| Formula | Symmetry | Functional | Volume [Å³ per atom] | lab value |
|---|---|---|---|---|
| orthorhombic lanthanum scandate | - | PBE | 13.5 | volume 13.31 Å³/atom (diffraction) |
| Hf3N3SeCl | R-3m | r2SCAN+rVV10 | 15.6 | - |
| NaAg3Te2 | P-3m1 | HSEsol | 31.1 | - |
| AcTh2P2 | I4/mmm | r²SCAN | 30.5 | - |